{"compound": "monoclinic C18H16", "space_group": "#14", "method": "r²SCAN+rVV10", "formation energy [eV per atom]": 0.01}
{"compound": "trigonal BiTeCl", "space_group": "#156", "experiment": "BiTeCl (P63mc): formation enthalpy = -165 kJ/mol, or -0.571 eV per atom (give or take 0.023, at 298 K, from vapour pressures)", "method": "r²SCAN+rVV10", "formation energy [eV per atom]": -0.72}
{"compound": "monoclinic TiZrMg2N4", "space_group": "#10", "method": "r2SCAN", "formation energy [eV per atom]": -1.55}
{"compound": "Rb2NiBr2Cl4", "space_group": "I4/mmm", "method": "r²SCAN+U+rVV10", "formation energy [eV per atom]": -1.24}
{"compound": "Ce2Pd9Sb3", "space_group": "Cmcm", "method": "r2SCAN", "formation energy [eV per atom]": -0.74}
{"compound": "tetragonal InNi2Lu2", "space_group": "#127", "method": "r2SCAN", "formation energy [eV per atom]": -0.52}
{"compound": "Cs2CaPuI6", "space_group": "Fm-3m", "method": "r²SCAN+rVV10", "formation energy [eV per atom]": -1.66}
{"compound": "monoclinic PuCe2Sr3As6", "space_group": "#12", "method": "r²SCAN+rVV10", "formation energy [eV per atom]": -1.45}
{"compound": "monoclinic PaLa2Rb3S6", "space_group": "#12", "method": "r²SCAN+rVV10", "formation energy [eV per atom]": -2.02}
{"compound": "rhombohedral Ru3Sc3Pa", "space_group": "#160", "method": "r2SCAN", "formation energy [eV per atom]": -0.61}
{"compound": "monoclinic Th4LaSe5", "space_group": "#12", "method": "r²SCAN+rVV10", "formation energy [eV per atom]": -1.84}
{"compound": "orthorhombic CoMn2Sb", "space_group": "#44", "method": "r2SCAN", "formation energy [eV per atom]": 0.00}
{"compound": "orthorhombic WIn2O6", "space_group": "#19", "method": "r2SCAN", "formation energy [eV per atom]": -2.05}
{"compound": "Ag8Au2Ga", "space_group": "C2/m", "method": "r2SCAN", "formation energy [eV per atom]": -0.03}
{"compound": "triclinic ordered Ga0.7Al0.3", "space_group": "#2", "method": "r2SCAN", "formation energy [eV per atom]": 0.10}
{"compound": "monoclinic MnSbTe2I", "space_group": "#12", "method": "r²SCAN+rVV10", "formation energy [eV per atom]": -0.41}